BaNbMnBi₂ (space group I-4m2)
functional: SevenNet-0 (machine-learned potential)
remark: without LO-TO splitting
top zone-centre optical mode: 150 1/cm

tungsten disulfide, isolated sheet, +0.5% uniaxial strain in its plane, at right angles to a shortest lattice vector
functional: PBE
remark: without LO-TO splitting
top zone-centre optical mode: 427 1/cm

α-vanadium(V) oxide (space group Pmmn), at 0.5 GPa
functional: PBE+D3(BJ)
cell length a: 3.548 angstrom
cell length b: 11.65 angstrom
mass per unit volume: 3.396 g/cm³
mean nearest-neighbour distance: 1.702 angstrom
shortest O–neighbor distance in the first coordination shell: 1.595 angstrom
longest O bond length in the first coordination shell: 2.051 angstrom
experiment: V2O5 (Pmmn): a = 11.493, b = 3.562, c = 4.369 Å (powder X-ray diffraction, on the paper's own axes); V2O5 (rhombic, Pmmn) at ambient pressure: density = 3.357 g/cm³ (291 K)

SnHf₂SiO₈ (space group Pmmm)
functional: SevenNet-l3i5 (machine-learned potential)
cell volume per atom: 12 Å³/atom